Computed values

At the CHGNet 0.3.0 (machine-learned potential) level, CdSnO3 (space group R32) (+0.8% biaxial strain in the (11-20) plane) shows a volume of 13.6 Å³ per atom.

At the PBE level, rutile (TiO2) (remark: without LO-TO splitting) shows a highest zone-center phonon frequency of 770 cm⁻¹. When it is measured, the highest zone-centre phonon is 826 cm⁻¹ (rutile, Raman).

At the GW (G₀W₀@PBE) level, wurtzite ZnTe (space group P63mc) shows a calculated smallest direct gap of 1.980 eV. When ZnTe (P63mc) is measured, the band gap is 2.3 eV (nanostructure, micro-photoluminescence of single nanowires at room temperature).

According to PBE, Na2LiAg2F5 (space group Imm2) (at 3 GPa) has a volume of 12.8 Å³ per atom.

At the PBEsol level, Bi2ScAlO6 (space group P4/mmm) (remark: doubtful: it includes the strain energy of another functional's geometry) shows a formation energy of -2.04 eV per atom.

According to PET-OMat-S (machine-learned potential), V3Al (space group Pm-3n, #223) has a volume of 13.9 Å³ per atom.

At the r2SCAN level, Ti2SiGeO8 (space group Immm, #71) shows a longest distance from Ge to its first shell of neighbours of 1.906 Å.

According to vdW-DF2, Ti2HfCN2 (space group P3m1) (+2% biaxial strain in the (0001) plane) has a density of states within about 0.2 eV of the Fermi level of 0.400 states/eV per atom, an energy relative to the unstrained cell of 12.50 meV/atom and a mean in-plane stress, positive in tension of 8.775 GPa.

According to HSE06@PBE, Na2TaNbO6 (space group R3, #146) (+2% biaxial strain in the (0001) plane) has a calculated smallest direct gap of 6.127 eV.

At the r2SCAN level, Ta2WMoP4 (space group Pmm2, #25) shows a formation energy of -0.76 eV per atom.

According to HSE06@PBE, CdMgZn2Te4 (space group Pmm2) (+4.5% uniaxial strain along [010], other dimensions held) has a calculated smallest direct gap of 1.576 eV.

At the PBE level, NiCuAl3 (space group P-3m1, #164) shows a volume of 14.4 Å³ per atom.

According to PBE0@PBE, NaLiS2 (space group P63/mmc, #194) has a calculated band gap of 2.71 eV.

At the PBE level, YSc2InN4 (space group I-4m2) (+2.4% biaxial strain in the (110) plane) shows a strain normal to the (110) plane of -1.188 %.

At the PBE+U level, GdFe4Ga2 (space group Pnnm, #58) shows a volume of 15.2 Å³ per atom.

At the CHGNet 0.3.0 (machine-learned potential) level, wurtzite AlAs (space group P63mc) shows a volume of 23.5 Å³ per atom. In the lab, AlAs (F-43m) shows a volume of 22.67 Å³/atom (diffraction).

At the PET-OMAD-S (machine-learned potential) level, GaAlN2 (space group P3m1, #156) (P3m1 order with 50% unlike pairs) shows an energy relative to the P3m1 order with 33% unlike pairs of -0.055 meV/atom.

According to CHGNet 0.3.0 (machine-learned potential), L12 Ni3Fe (+2.4% biaxial strain in the (001) plane) has an energy relative to the unstrained cell of 3.208 meV/atom and a mean in-plane stress, positive in tension of 2.010 GPa.

At the PBE0@PBE level, Al3Ga5O12 (space group P1, #1) shows a calculated smallest direct gap of 5.416 eV.

At the HSE06 level, ScInGa2N4 (space group Pm, #6) (+4.5% uniaxial strain along [100]) (remark: doubtful: the step to a band edge, which was taken from another method's bands, may not hold here) shows a calculated band gap of 2.29 eV.

At the GW (G₀W₀@PBE) level, hexagonal diamond Si (space group P63/mmc, #194) (+1.2% uniaxial strain along [1-100]) shows a calculated smallest direct gap of 1.486 eV. Measurements on unstrained Si (diamond, Fd-3m) find a smallest direct gap of 3.4 eV (approximate).

At the PBEsol level, Cu2FeSSe2 (space group P3m1, #156) shows a calculated band gap of 0.00 eV.

At the MACE-MPA-0 (machine-learned potential) level, NaLiFe2Sb2 (space group P4mm) shows a shear modulus (Hill average) of 9.47 GPa, a Young's modulus (Hill average) of 26.21 GPa, an elastic constant C11 of 46.63 GPa, an elastic constant C12 of 40.87 GPa, an elastic constant C13 of 29.14 GPa and an elastic constant C33 of 49.28 GPa.

At the PBEsol level, Th2AsO2I (space group P4mm) shows a lowest optical phonon at the zone centre (negative if imaginary) of 69.69 cm⁻¹.

According to PBEsol, Fe2Si (space group P63/mmc, #194) has a lattice constant a of 3.954 Å, a lattice constant c of 4.799 Å, a density of 7.142 g/cm³ and a mean distance to the nearest neighbour of 2.322 Å. As measured, Fe2Si (phase not stated) has a density of 7 g/cm³.

According to r2SCAN, cubic perovskite SrWO3 has a lowest optical phonon at the zone centre (negative if imaginary) of 103.3 cm⁻¹.

According to PBEsol, AgAuSc2O4 (space group P-6m2) has a mean electron effective mass of 0.66 electron masses.

According to BLYP, a two-dimensional structure of TlGaSSe (remark: doubtful) has an ionization potential of 5.11 eV.

According to MACE-MPA-0+D3(BJ) (machine-learned potential), Y2PbSnO6 (space group R32, #155) has a formation energy of -2.46 eV per atom.

According to PET-MAD-S 1.6 (machine-learned potential), HfZr3Se8 (space group P-4m2, #115) (at 2 GPa) has a volume of 23.8 Å³ per atom.

At the mBJ level, In5AlN6 (space group P-4m2) (+2.25% biaxial strain in the (001) plane) shows a calculated smallest direct gap of 0.964 eV.

At the HSE06@PBE level, Ca2BiTaO6 (space group I4/m, #87) (at 5 GPa) shows a calculated smallest direct gap of 3.652 eV.